Crystal, Symmetry, System, Method, Remark, Result, experimental value
orthorhombic magnesium mercury sulfide MgHg2S3, Imm2, "(010) surface, 12.3 Å thick", revTPSS, -, electron affinity (EA) 4.76 eV, -
chalcopyrite-ordered GaInAs2, -, "point defect Ge_Ga, x_Ge = 25%", rev-vdW-DF2, -, calculated gap between the highest occupied and lowest unoccupied levels 0.000 eV, -
trigonal calcium tin telluride CaSn2Te3, P-3m1, "(10-10) surface, 11.6 Å thick", TASK, -, electron affinity (EA) 3.58 eV, -
Hf5AlPb2, -, "(101) film, about 7 Å thick, with Ge for the outermost Pb", DFT-PBEsol, -, density of states within about 0.2 eV of the Fermi energy 1.011 states/eV per atom, -
Sn2Ge9Si, P3m1, "In substituting for Ge (site 7 of 9), 1 in 36", OFR2, "doubtful: the moment doesn't fit the electron count, so bands are partly filled on this k-mesh", net spin magnetisation per cell 0.622 μ_B; largest atomic spin magnetic moment 0.029 μ_B, -
tetragonal SnHgCuAgS4, I-4, "point defect Mn_Cu, site fraction 1/8", DFT-PBEsol, "doubtful: the moment doesn't fit the electron count, so bands are partly filled on this k-mesh", net spin magnetisation per cell 4.75 μ_B; largest atomic spin magnetic moment 3.915 μ_B, -
trigonal Ti-Ta-Mo compound Ti2TaMo3, P3m1, "neutral point defect V_Mo (next to 3 Mo, 3 Ta and 2 Ti), 36-atom simulation cell, with respect to the elemental phases", DFT-r2SCAN, -, formation energy E_f 3.23 eV, -
rhombohedral Zr4C2NO, R-3m, "neutral point defect H_i, 32-atom host supercell", OFR2, -, density of states within about 0.4 eV of the Fermi energy 0.303 states/eV per atom, -
orthorhombic Ga4P2AsSb, P222_1, "point defect Sn_As, site fraction 1/4", DFT-HSE06, -, calculated gap between the highest occupied and lowest unoccupied levels 0.000 eV, -
monoclinic calcium iridium silicide Ca3Ir2Si4, C2/m, "neutral point defect Ir_Ca (15-fold site), 27-atom host supercell", DFT (LDA), -, density of states within about 0.4 eV of the Fermi energy 0.398 states/eV per atom, -
monoclinic As2Se3, C2/m, "point defect Pd_As (6-fold site), site fraction 1/12", DFT-HSE06, -, calculated largest eigenvalue gap in the neighborhood of the Fermi level 0.625 eV; calculated gap between the highest occupied and lowest unoccupied levels 0.625 eV; net spin magnetisation per cell 1 μ_B; largest atomic spin magnetic moment 0.385 μ_B, "As2Se3 (P21/c): band gap = 1.99 eV (an indirect gap, at 10 K, by electroabsorption, on a single crystal)"
trigonal Sr-Au-Ga-Sn compound SrAu2Ga2Sn, P-3m1, "(11-20) surface, 6.8 Å thick", DFT-r2SCAN, -, E_vac − EF 3.74 eV, -
rhombohedral Bi2Sb2Te3, R-3m, "neutral point defect Te_Sb, 28-atom simulation cell, with respect to the elemental phases", MS0, doubtful: it includes the strain energy of another functional's geometry, formation energy E_f 0.76 eV, -
Nb2W2Mo3C7, P3m1, "P substituting for C (site 1 of 7), 14.3% P", DFT-r2SCAN, -, density of states within about 0.4 eV of the Fermi energy 0.321 states/eV per atom, -
LaNiCuGa, R3m, "(11-20) surface, 10.5 Å film", DFT-HSE06, doubtful: it includes the strain energy of another functional's geometry, specific surface energy 1.25 J m-2, -
La-Zn compound La8Zn, -, "slab model of the (110) surface, around 8 Å thick, {100} surface in the parent cubic setting, substitutional Ce on the outermost La sites", DFT-PBEsol, -, calculated energy gap 0.00 eV, -